DFT results

## AuYO2 (No. 194)
HSE06@PBE results
computed minimum direct band gap: 3.407 eV

## GeSi4C7 (No. 38)
mBEEF results
remark: doubtful: it includes the strain energy of another functional's geometry
E_form: 0.99 eV/atom

## VLiBr4 (No. 10), spins up-up-down
DFT-LDA results
total magnetic moment per atom: 0.11 μ_B/atom

## HgCa2O3 (No. 71)
MACE-MPA-0 (machine-learned potential) results
E_form: -2.18 eV/atom

## AlPtCoTa (No. 216)
r2SCAN meta-GGA results
computed bandgap energy: 0.00 eV

## WMoB (No. 127)
HISS results
DOS near EF (about ±0.4 eV): 0.397 states/eV per atom

## UPt2Al3 (P6/mmm)
DFT (PBEsol) results
remark: not the ground state
volume: 17.1 Å^3/atom

## Sn2CoRhBa (No. 129)
DFT-LDA results
remark: doubtful: it includes the strain energy of another functional's geometry
E_form: -0.37 eV/atom

## scrutinyite-type stannic oxide
PET-OMAD-S+D3(BJ) (machine-learned potential) results
volume: 11.7 Å^3/atom
measured: SnO2 (P42/mnm): volume = 11.97 Å³/atom (diffraction)

## PbCd2ZnSe4 (Pm), Pm order with 46% unlike pairs
r2SCAN meta-GGA results
relative energy taking the Pm atomic ordering with 62% unlike-species pairs as zero: -16.58 meV atom⁻¹

## V5TaC4 (No. 83)
AM05 results
DOS near EF (about ±0.2 eV): 0.539 states/eV per atom

## In2Si2O7 (indium pyrosilicate) (No. 11)
DFT (PBEsol) results
volume: 11.8 Å^3/atom
measured: In2Si2O7 (C2/m): volume = 11.89 Å³/atom (300 K, diffraction)

## MgGeIn2Ga2O8 (No. 8)
GAM results
remark: doubtful: it includes the strain energy of another functional's geometry
E_form: -1.44 eV/atom

## Nb2Co2Mn2O9 (No. 1)
PBE+U results
total magnetic moment per atom: 0.00 μ_B/atom

## Ta2LuYN4O2 (No. 42), on the lattice of LaLuTa2N4O2
mBEEF results
computed bandgap energy: 1.32 eV

## IrBa2O4 (No. 139), on the lattice of Sr2IrO4
HSE06 hybrid DFT results
elastic stiffness c13: 120.6 GPa
elastic stiffness c33: 386.6 GPa
elastic stiffness c44: 35.05 GPa
Poisson's ratio (Voigt–Reuss–Hill average): 0.409
polycrystalline longitudinal elastic wave velocity vl: 5.441 km s⁻¹
isotropic aggregate VS: 2.139 km s⁻¹

## ordered Cs0.75Rb0.25I (No. 229)
DFT (PBEsol) results
density: 4.581 g cm⁻³
average nearest-neighbor distance: 3.879 Å
lattice parameter a: 8.959 Å
⟨dNN⟩ (I site, 8-fold coordination): 3.879 Å

## Lu2Pt2O7 (Fd-3m)
PET-OMAD-S (machine-learned potential) results
volume: 11.5 Å^3/atom

## Nb2V2Si4As3P (I4mm)
PET-OMat-S (machine-learned potential) results
modulus of rigidity (Hill average): 105.4 GPa
Hill-averaged Young's modulus: 257.8 GPa
elastic stiffness c11: 334.2 GPa
elastic stiffness c12: 48.04 GPa
elastic stiffness c13: 81.51 GPa
elastic stiffness c33: 303.4 GPa

## Au8TaZr (No. 65)
MACE-MPA-0 (machine-learned potential) results
volume: 18.4 Å^3/atom

## BiNbO4 (bismuth orthoniobate) (No. 15)
DFT-LDA results
remark: doubtful: it includes the strain energy of another functional's geometry
E_form: -2.49 eV/atom

## Cu5MnAs (No. 123), at 5 GPa
r2SCAN meta-GGA results
DOS near EF (about ±0.2 eV): 0.432 states/eV per atom
electron spin polarization in an energy window around EF: -17.64 %
largest atomic spin magnetic moment: 4.023 μB

## AgSrAs (No. 71)
r2SCAN meta-GGA results
bulk modulus: 52 GPa

## zinc-blende cobalt mononitride
r2SCAN meta-GGA results
DOS near EF (about ±0.2 eV): 0.718 states/eV per atom
average vF: 5.001 10⁵ m/s